Calculated properties

- LaRuRh2Si2 (Imma): LDA B0 191 GPa
- TlCuO (P21/c): r2SCAN+U theoretical Eg (direct) 1.16 eV, theoretical SOC-corrected band gap 0.96 eV
- AgTe3 (Im-3m): r2SCAN+rVV10 G 24 GPa, Young modulus 64 GPa
- VTeCl3OF4 (Cm), share: 20: HSE06 with 20% exact exchange band gap calculated using HSE06 with 20% Hartree–Fock exchange 3.72 eV
- Sr8LaHf3V6O27 (P-31m), double counting: following, bands: r2scan, kelvin: 600: r2SCAN+DMFT at 600 K (remark: with mostly assumed scattering) electronic thermal conductivity κe in the paramagnetic state at 600 K from DMFT 3.2 W m-1 K-1
- ScIr3B (Pm-3m): revTPSS net magnetization 0.00 μB per atom
- w-boron nitride, temperature: 300, grain: 20: HSE06 lattice thermal conductivity along the most conductive direction at 300 K from the Boltzmann transport equation with HSE06 793.33 W m-1 K-1, mean lattice contribution to the thermal conductivity at 300 K with all elements monoisotopic (Boltzmann equation, HSE06) 1472.01 W m-1 K-1, four-phonon scattering fraction for heat-carrying phonons at 300 K (BTE, HSE06) 0.5 %, mean free path above which phonons carry half of the heat at 300 K (Boltzmann transport, HSE06) 342.6 nm, BTE-calculated a-axis lattice thermal conductivity κL at T = 300 K at the HSE06 level 793.33 W m-1 K-1, b-axis lattice thermal conductivity at 300 K (HSE06, phonon BTE) 793.33 W m-1 K-1 [measured: BN (P63/mmc): thermal conductivity = 420 W/(m K) (in the basal plane, 295 K, time-domain thermoreflectance)]
- dizirconium carbide (P4_2/mnm), (110) slab: r²SCAN surface formation energy 2.11 J/m²
- La2ZnSnO6 (P2_1/c): HSE06 theoretical Eg (direct) 4.74 eV, density 7.07 g/cc, energy relative to competing phases 35 meV per atom
- CaCoRh2O5 (Cmcm), gap: own, wavelength: 365, period: 100, width: 30, height: 150: Meep, on r2SCAN+U wire-grid PER at 365 nm 18.2 dB, WGP transmission T (λ = 365 nm) 70 %
- caesium sodium bismuth chloride (Fm-3m): G0W0 with spin-orbit coupling theoretical bandgap energy 5.21 eV [measured: optical gap = 3.42 eV (UV-vis absorption)]
- Zr2TiGeO8 (I-4), (001) surface: r2SCAN+rVV10 surface formation energy 1.40 J/m²